Task: estimate the DFT-r2SCAN result for a neutral Ge-on-Te antisite defect (site 1 of 2) in Ge<sub>7</sub>SeTe<sub>6</sub> [#146] (relative to the pure elements, supercell of 28 atoms) (remark: doubtful).
Answer: formation energy 1.58 eV

Q: What does MACE-MPA-0 (machine-learned potential) give for the cobalt nickel silicide CoNiSi<sub>4</sub> [#123]?
A: The volume is 13.1 Å³/atom.

Task: estimate the HSE06@PBE result for rutile HfO<sub>2</sub> [#136].
Answer: theoretical smallest direct gap 5.699 eV
Experimentally, HfO2 (monoclinic, P21/c) has a smallest direct gap of 5.61 eV (powder, 300 K, diffuse reflectance).

Q: What does DFT-PBEsol give for the (010) surface of TiPdSi2 [P21/m] (5.3 Å film)?
A: The density of states within about 0.2 eV of the Fermi level is 0.654 states/eV per atom.